formula, symmetry, case, experiment, theory, remark, result
Hf3CN2, Cmcm, -, -, r²SCAN, -, density ρ 13.39 g/cm3; mean NN distance 2.264 Å; unit-cell parameter a 4.561 Å; lattice constant b 13.72 Å; unit cell dimension c 4.559 Å
fluorite TiO2, Fm-3m, -, TiO2 (P42/mnm): volume 10.38 Å³/atom (diffraction), r²SCAN, -, volume 9 Å³ per atom
HfSiO4, Pmc21, -, "HfSiO4 (hafnon (zircon structure), I41/amd): formation enthalpy -2050.6 kJ/mol, or -3.5422 eV/atom (298 K, drop solution calorimetry)", GGA-PBE, -, formation energy from the elements -3.1 eV per atom
FeCoB2, Pmc21, +0.8% [001] uniaxial strain, -, GGA-PBE, -, volume 8 Å³ per atom
NiInCu, I4mm, at 3 GPa, -, r²SCAN, -, calculated band gap 0.0 eV
La5YO9, P3m1, +1.5% biaxial strain parallel to (11-20), -, PBE0@PBE, doubtful, calculated band gap 6.5 eV
ZrS2, P21/c, -1.6% biaxial strain in the (010) plane, -, GGA-PBEsol, -, volume 19 Å³ per atom
CdZn3S4, P-43m, on the lattice of CdZn3Se4, -, GGA-PBEsol, -, mean NN distance 2.471 Å; mean S-site bond distance (CN = 4) 2.489 Å
PdNi, R-3m, -1% biaxial strain parallel to (0001), -, GGA-PBEsol, -, total magnetic moment per atom 0.5 μB/atom
Sc3InN4, R-3m, -4.5% [0001] uniaxial strain, -, r²SCAN, -, calculated smallest valence-to-conduction band gap at the same k-point 2.154 eV
Mo4GaCP2, P-3m1, -, -, SevenNet-0 (machine-learned potential), without LO-TO splitting, highest phonon wavenumber at q = 0 (without LO–TO splitting) 585 cm^-1
W2Re2S3Se5, P3m1, -, -, LDA, doubtful: it includes the strain energy of another functional's geometry, formation energy from the elements -0.5 eV per atom
BaPbO2S, P4/mmm, at 4.5 GPa, -, GGA-PBE, -, volume 19 Å³ per atom
HoB2, P6/mmm, -, -, MACE-MPA-0 (machine-learned potential), -, bulk elastic modulus 174 GPa
Ga3P2As, Imm2, -, -, GGA-PBEsol, -, volume 21 Å³ per atom
hcp Ti, -, -, -, WC, -, density of states within about 0.2 eV of the Fermi energy 1.098 states/eV per atom
Zn2GeSiN4, Pc, +0.75% biaxial strain parallel to (001), -, HSE06@PBE, -, calculated band gap 4.1 eV
MoTaSi2, R-3m, -, -, GGA-PBE, -, density of states within about 0.2 eV of the Fermi energy 0.911 states/eV per atom; average electron speed at the Fermi level 3.656 10⁵ m/s; Voigt–Reuss–Hill shear modulus 40.51 GPa; VRH-averaged elastic modulus E 112.4 GPa; elastic modulus C11 229.7 GPa; elastic modulus C12 121.8 GPa
InGa4As5, R3m, -, -, PET-OMat-S (machine-learned potential), without LO-TO splitting, highest phonon wavenumber at q = 0 (without LO–TO splitting) 255 cm^-1
Pb2ZrTiO6, P4/mmm, P4/mmm before relaxation, "PbZr0.5Ti0.5O3 (alloy): bulk modulus 76 GPa (ceramic, sample possibly porous)", MACE-MPA-0 (machine-learned potential), -, bulk elastic modulus 166 GPa
Au4Zn, R-3m, "+2.4% equibiaxial strain in (0001), other strain components zero", -, GGA-PBE, doubtful, density of states within about 0.2 eV of the Fermi energy 0.323 states/eV per atom; strain energy Es 15.91 meV atom⁻¹
h-HfRuP, -, -2% biaxial strain parallel to (11-20), -, PET-MAD-S 1.6 (machine-learned potential), -, strain energy Es 12.95 meV atom⁻¹; average in-plane stress (σxx + σyy)/2 (tensile > 0) -7.118 GPa
PbHfO3, P4mm, -, -, PET-OMAD-S (machine-learned potential), -, lowest ω_opt(Γ) (< 0 if imaginary) -54.32 cm^-1
hexagonal Fe3Sn, -, +1% biaxial strain parallel to (0001), -, LDA, -, calculated band gap 0.0 eV